compound  symmetry  method  cell volume per atom [Å3/atom]  experiment
Ge4 Ni1 Ru3 Sr2  #21  SOGGA  18  -
Bi1 K1 O2  #15  GGA-PBEsol  19  volume = 18.92 Å³/atom (diffraction)
Mo2CoNi3Si6  Pm  MACE-MPA-0 (machine-learned potential)  14  -
Cu1 Mn1 Sr1 Te3  #11  r²SCAN  28  -